First-principles data

Calculations on the Cu_{Ag} defect in AgAuF6 [P312] (sublattice concentration 1/6) with HSE06 hybrid DFT yield a calculated maximum gap around the Fermi energy of 1.468 eV and a calculated electronic gap between occupied and empty levels of 1.468 eV.
Calculations on Ba3In2O5Se [P4/mmm] with B3PW91 yield a calculated maximum gap around the Fermi energy of 1.756 eV and a calculated electronic gap between occupied and empty levels of 1.756 eV.
When undoped MoNiO4 (C2/m) is measured, the optical gap is 2.81 eV (powder, UV-Vis diffuse reflectance). Calculations on the Pd_{Ni} defect (site 2 of 2) in alpha-MoNiO4 (sublattice concentration 1/4) with DFT (PBEsol) (remark: doubtful) yield a calculated maximum gap around the Fermi energy of 0.218 eV.
With DFT-LDA, we obtain for ordered W0.25Mo0.75Se1.5Te0.5 [Imm2] a calculated maximum gap around the Fermi energy of 0.795 eV and a calculated electronic gap between occupied and empty levels of 0.795 eV.
Calculations on the B_{Al} defect (site 1 of 3) in Al5As6Ga [C222] (sublattice concentration 1/10) with DD-RSH-CAM yield a calculated maximum gap around the Fermi energy of 1.849 eV and a calculated electronic gap between occupied and empty levels of 1.849 eV.
In the lab, undoped Mg2Si (cubic, Fm-3m) shows a band gap of 0.77 eV. Calculations on the Lu_{Mg} defect in cubic Mg2Si (sublattice concentration 1/32) with DFT-LDA yield a calculated maximum gap around the Fermi energy of 0.315 eV and a calculated electronic gap between occupied and empty levels of 0.000 eV.
Calculations on the Au_{Sc} defect (site 1 of 2) in O6ScY3 [R-3] (sublattice concentration 1/4) with r2SCAN+rVV10 yield a calculated maximum gap around the Fermi energy of 2.228 eV and a calculated electronic gap between occupied and empty levels of 1.258 eV.
Calculations on Mo substituting for Cr (6-fold site) in Cr3AgO8 [P-1] (1 in 9) with HSE06 hybrid DFT yield a calculated maximum gap around the Fermi energy of 1.098 eV, a calculated electronic gap between occupied and empty levels of 0.895 eV, a total magnetic moment per cell of 9 μ_B and a largest atomic spin magnetic moment of 2.560 μ_B.
Measurements on undoped O2Zr (tetragonal, P42/nmc) find a band gap of 5.8 eV. With HSE06 hybrid DFT, we obtain for the Sn_{Zr} defect in tetragonal O2Zr (sublattice concentration 1/16) a calculated maximum gap around the Fermi energy of 5.736 eV and a calculated electronic gap between occupied and empty levels of 5.736 eV.
With DFT (PBEsol), we obtain for BaCu3O4 [Cmmm] a calculated maximum gap around the Fermi energy of 0.544 eV and a calculated electronic gap between occupied and empty levels of 0.544 eV.
Calculations on a neutral As vacancy in RbAsO2 [Pbcm] (32-atom cell) with HSE06 hybrid DFT yield a calculated maximum gap around the Fermi energy of 3.120 eV, a calculated electronic gap between occupied and empty levels of 3.120 eV, a total magnetic moment per cell of 1 μ_B and a largest atomic spin magnetic moment of 0.399 μ_B.
With PBEsol+D3(BJ), we obtain for ordered CuGaS0.5Te1.5 [C2] a calculated maximum gap around the Fermi energy of 0.318 eV and a calculated electronic gap between occupied and empty levels of 0.318 eV.
With RS-DDH, we obtain for the Pb_{Li} defect (next to 1 As, 3 Li and 2 Sb) in ordered CsLi2As0.5Sb0.5 [Pmm2] (sublattice concentration 1/16) a calculated maximum gap around the Fermi energy of 0.869 eV and a largest atomic spin magnetic moment of 0.028 μ_B.
With HSE06 hybrid DFT, we obtain for a neutral Sn interstitial in K2SnSe3 [P-1] (36-atom cell) a calculated maximum gap around the Fermi energy of 1.988 eV and a calculated electronic gap between occupied and empty levels of 1.988 eV.
With BEEF-vdW, we obtain for the Cu_{Be} defect in ordered BeZnS0.5Te1.5 [P-4m2] (sublattice concentration 1/8) a calculated maximum gap around the Fermi energy of 1.304 eV and a calculated electronic gap between occupied and empty levels of 0.000 eV.
Calculations on the Sn_{As} defect (4-fold site) in AsBa3P [Cmmm] (sublattice concentration 1/6) with HSE06 hybrid DFT yield a calculated maximum gap around the Fermi energy of 0.502 eV, a calculated electronic gap between occupied and empty levels of 0.502 eV, a total magnetic moment per cell of 1 μ_B and a largest atomic spin magnetic moment of 0.456 μ_B.
With HSE06 hybrid DFT, we obtain for the neutral Li_{i} defect in As3GaIn6P4 [Cm] (supercell size: 28 atoms) a calculated maximum gap around the Fermi energy of 0.874 eV and a calculated electronic gap between occupied and empty levels of 0.000 eV.
With HSE06 hybrid DFT, we obtain for the neutral Sn_{Zn} defect in Ga2N4SnZn [I-4] (supercell size: 40 atoms) a calculated maximum gap around the Fermi energy of 1.486 eV and a calculated electronic gap between occupied and empty levels of 0.204 eV.
With sX-LDA, we obtain for pyrite-type N2Si a calculated maximum gap around the Fermi energy of 6.628 eV and a calculated electronic gap between occupied and empty levels of 6.628 eV.
Experimentally, undoped CuGaTe2 (chalcopyrite, I-42d) has a band gap of 1.23 eV. With HSE06 hybrid DFT, we obtain for the As_{Ga} defect in chalcopyrite CuGaTe2 (10% As-doped) (remark: doubtful) a calculated maximum gap around the Fermi energy of 1.251 eV and a calculated electronic gap between occupied and empty levels of 1.251 eV.
Calculations on the Se_{S} defect in CeCsS2 [R-3m] (sublattice concentration 1/14) with HSE06 hybrid DFT (remark: doubtful) yield a calculated maximum gap around the Fermi energy of 2.406 eV.
Measurements on undoped CdO6Sr2Te (P21/c) find a band gap of 3.8 eV (powder, diffuse reflectance). Calculations on the neutral V_{O} defect (4-fold site) in CdO6Sr2Te [C2/m] (supercell size: 30 atoms) with HSE06 hybrid DFT yield a calculated maximum gap around the Fermi energy of 2.682 eV and a calculated electronic gap between occupied and empty levels of 2.682 eV.
With BEEF-vdW, we obtain for the P_{O} defect (site 3 of 3) in O3SrTe [P21/c] (sublattice concentration 1/24) a calculated maximum gap around the Fermi energy of 1.890 eV and a calculated electronic gap between occupied and empty levels of 0.700 eV.
With PBE0, we obtain for the neutral Cu_{i} defect in O2RbSb [C2/c] (supercell size: 32 atoms) a calculated maximum gap around the Fermi energy of 1.886 eV, a calculated electronic gap between occupied and empty levels of 1.649 eV, a total magnetic moment per cell of 1 μ_B and a largest atomic spin magnetic moment of 0.062 μ_B.